formula	space group	system	functional	remark	result	expt.
SrPbHfTiO6	I-4, tetragonal	-	LAK	doubtful	hole mass (harmonic mean over directions) 1.248 m_e	-
NiSi	Fm-3m	-	DFT-PBE	-	volume 13 Å³/atom	NiSi (Pnma): volume = 12.10 Å³/atom (diffraction)
B2NAs	P-6m2, hexagonal	-	GFN1-xTB (tight binding)	doubtful: it relaxed to a cell whose proportions differ from the given one's by over 8%	volume 12 Å³/atom	-
Ba2ZrTiO6	P4/mmm, tetragonal	+3% axial strain in the [001] direction	r²SCAN+rVV10	-	theoretical band gap 2.3 eV	unstrained Ba2ZrTiO6 (alloy, Pm-3m): band gap = 3.3 eV (diffuse reflectance)